DFT-PBEsol predicts that hexagonal ZrO has a cell volume per atom of 12.6 Å³/atom. Experiment gives ZrO (Fm-3m) a volume of 12.33 Å³/atom (diffraction).

DFT-HSE06 predicts that C4 Ta2 W1 Zr1 (#12) has a cell volume per atom of 11.2 Å³/atom.

PET-OMat-S (machine-learned potential) gives NiFe2Se4 (C2/m) a cell volume per atom of 16.6 Å³/atom.

DFT-PBEsol gives ZnCd3Hg2S4Se2 (P1) a cell volume per atom of 25.0 Å³/atom.